{"formula": "orthorhombic TiS2 (titanium disulfide)", "sg": "Pca21", "case": "(110) surface plane, 12.7 Å thin film", "xc": "r²SCAN", "ionization energy [eV]": 5.70}
{"formula": "rock-salt SrS", "sg": "Fm-3m", "case": "(001) surface, 12.0 Å film", "xc": "GGA-PBEsol", "ionization energy [eV]": 4.56}
{"formula": "orthorhombic GeSiO4(110) surface", "sg": "C2221", "case": "5.1 Å thin film", "xc": "RPBE", "ionization energy [eV]": 8.07}
{"formula": "Ba2S3", "sg": "I41md", "case": "(110) surface, 6.2 Å film", "xc": "r²SCAN", "ionization energy [eV]": 4.14}
{"formula": "stishovite (silica)", "case": "(001) surface plane, 5.4 Å thin film", "lab value": "SiO2 (amorphous): ionisation energy = 9.4 eV", "xc": "r2SCAN+D4", "ionization energy [eV]": 8.27}
{"formula": "rhombohedral C (carbon)", "sg": "R-3m", "case": "isolated sheet, 2 monolayers", "lab value": "C (graphene, P6/mmm): ionisation energy = 4.6 eV (monolayer)", "xc": "LDA", "ionization energy [eV]": 4.65}
{"formula": "rhombohedral BiSbSe3", "sg": "R3m", "case": "isolated sheet, 2 monolayers", "xc": "PBE+D3(BJ)", "remark": "doubtful", "ionization energy [eV]": 5.33}
{"formula": "Sn3Ge2Si", "sg": "P3m1", "case": "(11-20) surface, 6.4 Å film, hydrogen-capped", "xc": "GGA-PBEsol", "ionization energy [eV]": 4.71}
{"formula": "rhombohedral NiO8ICl", "sg": "R3", "case": "isolated sheet, 1-layer slab", "xc": "r2SCAN+rVV10", "remark": "doubtful", "ionization energy [eV]": 8.62}
{"formula": "zinc-blende ZnS(110) surface", "sg": "F-43m", "case": "11.4 Å thin film", "lab value": "ionisation energy = 7.5 eV ((110) face, photoemission)", "xc": "GGA-PBEsol", "ionization energy [eV]": 6.04}
{"formula": "CuPt-ordered InGaP2(11-20) surface", "case": "4.0 Å thin film", "xc": "PBE+D3(BJ)", "ionization energy [eV]": 5.43}
{"formula": "orthorhombic GaTeCl", "sg": "Pnnm", "case": "isolated sheet, 2 monolayers", "xc": "LDA", "ionization energy [eV]": 6.54}